Calculations on a free-standing 2D crystal of Bi2S3 (space group R-3m) (2 layers) with HSE03 yield a CBM depth below vacuum of 5.24 eV. Calculations on the (100) face of rutile GeO2 (space group P42/mnm) (11.1 Å film) with rSCAN yield a CBM depth below vacuum of 6.22 eV. Calculations on the (100) face of NaMgAs (space group P4/nmm) (10.9 Å film) with HSE06@PBE yield a CBM depth below vacuum of 3.22 eV. In the lab, HfO2 (phase not stated) shows an electron affinity of 2.5 eV. Calculations on the (100) face of HfO2 (space group P42/nmc) (14.4 Å film) with HSE06@PBE yield a CBM depth below vacuum of 1.45 eV. When the (110) surface of GaP (F-43m) is measured, the electron affinity is 3.45 eV (single crystal, (110) face, cleaved surface, approximate preliminary value, photoemission). Calculations on the (110) face of GaP (21.1 Å film) with HSE06@PBE yield a CBM depth below vacuum of 4.02 eV. Experiment gives the (100) surface of Ga2O3 (C2/m) an electron affinity of 4 eV (single crystal, (100) face, photoemission spectroscopy). Calculations on the (100) surface of beta-Ga2O3 (space group C2/m) (18.2 Å film) with PBE yield a CBM depth below vacuum of 5.00 eV. With WC, we obtain for the (110) face of VNiSi (space group F-43m) (7.8 Å film) a CBM depth below vacuum of 4.63 eV. With PBE, we obtain for the (11-20) face of ordered CdS0.6Se0.4 (space group R3m) (8.5 Å film) a CBM depth below vacuum of 4.36 eV. With PBE+D3, we obtain for a (110)-oriented film of InSb (about 9 Å thick, with As for the outermost Sb) a CBM depth below vacuum of 4.16 eV. With PBEsol, we obtain for the (001) face of alpha-Sn (9.8 Å film, hydrogen-capped) a CBM depth below vacuum of 4.18 eV. With PBE, we obtain for the (110) surface of Ga2Al2PN3 (space group Fmm2) (9.5 Å film) a CBM depth below vacuum of 3.54 eV. Calculations on the (110) face of ordered Mg0.75Zn0.25O (space group P4/mmm) (4.2 Å film) with PBEsol yield a CBM depth below vacuum of 2.58 eV. In experiments on the (10-10) surface of GaN (P63mc), the electron affinity is 4.06 eV ((10-10) face, scanning tunnelling spectroscopy in vacuum). With PBE, we obtain for the (10-10) face of GaN (8.4 Å film) a CBM depth below vacuum of 4.15 eV. With PBE0@PBE, we obtain for the (100) face of ordered In0.25Ga0.25Al0.5N (space group I-4) (11.3 Å film) a CBM depth below vacuum of 3.86 eV. Calculations on a free-standing 2D crystal of MoSTe (space group P-3m1) (2 layers) with PBE+D3(BJ) yield a CBM depth below vacuum of 5.00 eV. In the lab, CdS (P63mc) shows an electron affinity of 4.5 eV (approximate value). Calculations on the (11-20) face of hexagonal CdS (6.3 Å film) with r2SCAN yield a CBM depth below vacuum of 3.88 eV. Calculations on the (111) face of Si (12.6 Å film, hydrogen-capped) with AM05 yield a CBM depth below vacuum of 3.74 eV. When SiC (4H, P63mc) is measured, the electron affinity is 3.55 eV. With PBE, we obtain for the (11-20) face of SiC (space group P-6m2) (10.8 Å film) a CBM depth below vacuum of 4.37 eV. Calculations on a free-standing 2D crystal of ordered InTe0.5Se0.5 (space group R3m) (2 layers) with HSE06@PBE (remark: doubtful) yield a CBM depth below vacuum of 4.03 eV. Calculations on the (11-20) face of CuInSSe (space group P3m1) (4.0 Å film) with PBEsol yield a CBM depth below vacuum of 4.05 eV. Calculations on a free-standing 2D crystal of H2NiO2 (space group P-3m1) (2 layers) with PW91 yield a CBM depth below vacuum of 1.42 eV. With r²SCAN+D3(BJ)-ATM, we obtain for the (10-10) face of Al6As5P (space group P31m) (18.1 Å film) a CBM depth below vacuum of 3.71 eV. With PBEsol, we obtain for the (110) surface of RbInS2 (space group I-42d) (5.2 Å film) a CBM depth below vacuum of 2.20 eV. In the lab, SnSe2 (P-3m1) shows an electron affinity of 5.18 eV (n-type). With LDA, we obtain for a free-standing 2D crystal of 1T-SnSe2 (1 layer) a CBM depth below vacuum of 5.55 eV.